According to GGA-PBEsol, Cs2Ca2AsSb (P4mm, #99) has a cell volume per atom of 38.8 Å³ per atom.
At the r2SCAN+D3(BJ) level, Sn3Si2GeN8 (Cm) (at 10 GPa) shows a hole effective mass m_h* harmonically averaged over directions of 0.709 mₑ.
At the rVV10 level, CSe2 (P42/mnm, #136) (remark: doubtful) shows a hole effective mass m_h* harmonically averaged over directions of 0.951 mₑ.
According to HSE, fergusonite LuNbO4 has a calculated smallest direct gap of 5.419 eV and a hole effective mass m_h* harmonically averaged over directions of 1.678 mₑ.
According to LAK, LiCa2AgCl6 (R3) (at 1 GPa) has an onset of the high-absorption region (α ≥ 10/μm) of 5.846 eV, a R(589 nm) of 7.839 %, an index of refraction at 589 nm of 1.778, an Im(ñ) at 589 nm of 0.000, an index of refraction at 193 nm of 2.136 and an Im(ñ) at 193 nm of 0.334.
At the MACE-MPA-0 (machine-learned potential) level, Ta2CrGe3C6 (P3m1, #156) shows an incompressibility of 160 GPa.
According to GGA-PBEsol, MgZnSnO4 (Cm) has a ΔE_f of -1.92 eV/atom.
At the GGA-PBEsol level, TaPt8 (I4/mmm) shows a cell volume per atom of 15.2 Å³ per atom.
According to r²SCAN, CaYPTe (R3m, #160) has a cell volume per atom of 27.4 Å³ per atom.
At the HSE level, Ti3VC2P2 (P-3m1, #164) (+3.6% uniaxial strain along [0001]) shows a DOS within ~0.4 eV of E_F of 0.349 states/eV per atom, a strain energy E_s of 14.81 meV atom⁻¹ and a tension-positive uniaxial stress of 10.92 GPa.
According to HSE06+D3(BJ), Bi2Te3 (C2/m, #12) (remark: doubtful: it includes the strain energy of another functional's geometry) has a ΔE_f of -0.22 eV/atom. Experimentally, Bi2Te3 (R-3m) has a formation enthalpy of -79.21 kJ/mol, or -0.1642 eV/atom (powder, 298 K, EMF of concentration cells).
According to PBE0-1/3, LuF3 (Pmmn, #59) (on the lattice of LaF3) has a calculated bandgap energy of 9.64 eV.
According to r2SCAN+rVV10, BiSb2Te4 (R-3m, #166) (remark: without LO-TO splitting) has a highest optical phonon frequency at Γ of 136 1/cm.
According to r2SCAN+D3(BJ), α-HgS (+3% shear strain between [1-100] and [11-20]) has a hole effective mass m_h* harmonically averaged over directions of 1.001 mₑ, a strain energy E_s of 0.973 meV atom⁻¹ and a shear stress of 0.430 GPa.
According to LDA+SOC, SiTe2 (Pa-3, #205) has a DOS within ~0.4 eV of E_F of 0.542 states/eV per atom and an energy difference ΔE with respect to the octahedral 1T phase of 121.6 meV atom⁻¹.
At the r²SCAN level, Ga2AlAsSe3 (Cm, #8) shows a calculated smallest direct gap of 0.874 eV.
According to GGA-PBEsol, InCuPbS3 (Ama2) has a conduction-band effective mass of 0.29 mₑ.
According to DFT-LDA, SrIrRhO6 (P-31m, #162) (remark: doubtful: it includes the strain energy of another functional's geometry) has an E − E(P312 ordering) of 18.42 meV atom⁻¹.
At the r²SCAN level, La2Pt3Hg3 (Amm2, #38) (-1.6% biaxial strain in the (001) plane) shows a DOS within ~0.2 eV of E_F of 0.473 states/eV per atom, a strain energy E_s of 4.105 meV atom⁻¹ and a ⟨σ_∥⟩ (tension positive) of -1.774 GPa.
According to HSE06+D3, Bi3SbSe2Te4 (Pm, #6) (+1% biaxial strain in the (010) plane) has a cell volume per atom of 32.6 Å³ per atom.
At the GAM level, MoRu4Ge3 (I4/mmm) (remark: doubtful) shows a spin polarization P close to the Fermi level of 60.93 %.
According to EAM (force field), Ti3Mo5 (Imm2, #44) has a min. optical phonon freq. at Γ (imag. as negative) of 91.59 1/cm.
According to MACE-MPA-0 (machine-learned potential), MgHg4S4Te (I-4m2, #119) has a min. optical phonon freq. at Γ (imag. as negative) of 14.81 1/cm.
According to DFT-LDA, C10H10Cl2HgN6O2 (P-1) has a calculated smallest direct gap of 2.170 eV.
According to HSE, α-BiFeO3 has a calculated smallest direct gap of 3.207 eV and a maximum local spin moment of 4.110 Bohr magnetons. As measured, it has an ordered moment of 3.7 μB (perovskite, for Fe, neutron diffraction).
At the r²SCAN level, ZnGaNO (Pca21, #29) shows a cell volume per atom of 11.7 Å³ per atom.
According to r²SCAN, Li2AgAuAs4 (P1) has a cell volume per atom of 20.5 Å³ per atom.
At the GGA-PBEsol level, Pd2Al3 (P63/mmc, #194) shows a ΔE_f of -0.56 eV/atom.
At the r²SCAN level, NiCu5 (Cmmm, #65) (at 2.5 GPa) shows a d_max from Ni to its first coordination shell of 2.506 angstrom and a relative volume change of -1.382 %.
At the MACE-MPA-0+D3(BJ) (machine-learned potential) level, In2Al3PAs4 (Imm2) (remark: without LO-TO splitting) shows a highest optical phonon frequency at Γ of 401 1/cm.
According to optPBE-vdW, Cu2PtNiAl4 (P4/mmm, #123) has a DOS within ~0.4 eV of E_F of 0.237 states/eV per atom.
According to HSE12, NaCd2GaO4 (I-42m, #121) has a calculated bandgap energy of 2.95 eV.